Calculated properties

MnZn$_3$ (0001) (P6$_3$/mmc), 8.7 Å film by vdW-DF (remark: doubtful) => density of states within about 0.2 eV of the Fermi level 0.469 states/eV per atom, spin polarisation near the Fermi level -8.92 %
WMoS2Te2 (P3m1), neutral Mo vacancy, 24-atom cell by HSE06 (remark: doubtful: the step to a band edge, which was taken from another method's bands, may not hold here) => computed gap between filled and empty levels 0.000 eV
W$_2$Mo$_2$Te$_5$Se$_3$, two-dimensional structure by PBEsol => computed band gap 1.29 eV
HfMoN$_2$ (11$\bar{2}$0) (P$\bar{6}$m2), 8.9 Å film by PET-MAD-S 1.6 (machine-learned potential) => surface energy 2.52 J/m2
CoNiGe2 (Pmn21), (010) surface, 21.3 Å film by PBE => mean distance to the nearest neighbour 2.351 Å, distance between the film's outermost nuclei 20.53 Å, shortest distance between two atoms 2.330 Å
ScGaO$_3$ (Cm) by PBE => computed band gap 2.88 eV
WMo (Cmmm) by PBE (remark: doubtful: it includes the strain energy of another functional's geometry) => formation energy 0.01 eV/atom
Nb3SbO10 (Cm) by SevenNet-0 (machine-learned potential) => formation energy -2.19 eV/atom
rock-salt YBi (110) (Fm$\bar{3}$m), 8.8 Å film by LDA => density of states within about 0.2 eV of the Fermi level 0.312 states/eV per atom
Ni2MnIn (Fm-3m), (110) surface, 4.3 Å film by PBE => density of states within about 0.2 eV of the Fermi level 0.669 states/eV per atom, spin polarisation near the Fermi level -15.15 %
WMoS$_4$ (Pm), two-dimensional structure, 2 layers by MACE-MPA-0+D3(BJ) (machine-learned potential) => cleavage energy 0.51 J/m2
marcasite-type RuSb$_2$ by HSEsol => computed band gap 0.53 eV [experiment: band gap = 0.3 eV (powder, 300 K, thermal activation of conductivity)]
MoCoSi (F$\bar{4}$3m), substitutional Pb on the Mo site, 1 in 8 by optB86b-vdW (remark: doubtful: it includes the strain energy of another functional's geometry) => substitution energy 0.65 eV
TaTiAl$_6$ (P$\bar{6}$m2), neutral Al vacancy (site 2 of 2), 24-atom cell, from the pure elements by PBE (remark: doubtful: it includes the strain energy of another functional's geometry) => formation energy 1.01 eV
MgZnO$_2$ (P3m1), neutral O self-interstitial, 36-atom cell, from the pure elements by PBE (remark: doubtful: it includes the strain energy of another functional's geometry) => formation energy 2.03 eV
TiReGe (P31m), neutral Ge vacancy (6-fold site), 27-atom cell by AM05 => density of states within about 0.4 eV of the Fermi level 0.599 states/eV per atom
Fe2MoNi2 (C2/m) by PBEsol (remark: doubtful: it includes the strain energy of another functional's geometry) => energy of mixing from Fe3Ni2 and Mo3Ni2 in the C2/m structure 50.30 meV/atom
WMoSTe3 (Pmc21), sheet, 1 layer by PBEsol (remark: doubtful: it includes the strain energy of another functional's geometry) => formation energy -0.35 eV/atom
L21 Co$_2$FeGe by revPBE => mean Fermi velocity 2.893 10⁵ m/s, largest spin moment on one atom 2.811 μB
α-TiCl$_3$, two-dimensional structure, 2 layers by r²SCAN+D3(BJ) => largest spin moment on one atom 0.880 μB
In$_2$AlP$_2$As (11$\bar{2}$0) (P3m1), 10.4 Å film by HSE06@PBE => computed band gap 1.72 eV
GeCrTe3, Al substituting for Ge in a sheet, 1 in 6 by PBE => work function 4.86 eV
Ti$_4$InAlC$_2$ (P$\bar{6}$m2), substitutional S on the C site, 1 in 8 by PBE => density of states within about 0.4 eV of the Fermi level 0.422 states/eV per atom
SnCSi$_{22}$ (Amm2) by PET-MAD-S 1.6 (machine-learned potential) => bulk modulus 89 GPa